First-principles data

Compound, Symmetry, Case, Functional, Result, measured
GeSi₃O₈, P3, -, DFT (PBEsol), harmonic average of the effective mass of holes over crystal directions 1.905 mₑ, -
fcc Ir, Fm-3m, -, DFT (PBE), DOS within ~0.2 eV of EF 0.947 states/eV per atom; average electron speed at the Fermi level 7.669 10⁵ m/s; Voigt–Reuss–Hill shear modulus 222.6 GPa; E_Hill 551.2 GPa; single-crystal elastic constant C11 588.4 GPa; single-crystal elastic constant C12 232.2 GPa, "shear modulus = 220.6 GPa, Young's modulus = 530 GPa, C11 = 580 GPa (single crystal, 300 K), C12 = 252 GPa (0 K)"
MoNbSeTe₃, P3m1, -, rev-vdW-DF2, formation energy from the elements -0.5 eV per atom, -
Hg₄SSeTe₂, P3m1, -, DFT (PBE), bulk modulus K 38 GPa, -
Mg₂AgBiO₄, Pmc2₁, -, DFT (PBEsol), computed electronic band gap 0.0 eV, -
InGaPSb, R3m, -, DFT (PBE), mean atomic volume 28 Å³/atom, -
Li₉Sn₄, P6₃/mmc, (0001) in-plane biaxial strain of +0.8%, PBE+D3, DOS within ~0.4 eV of EF 0.237 states/eV per atom, -
H₄MnO₂Cl₂, C2/m, -, AM05, mean atomic volume 13 Å³/atom, volume = 13.22 Å³/atom (diffraction)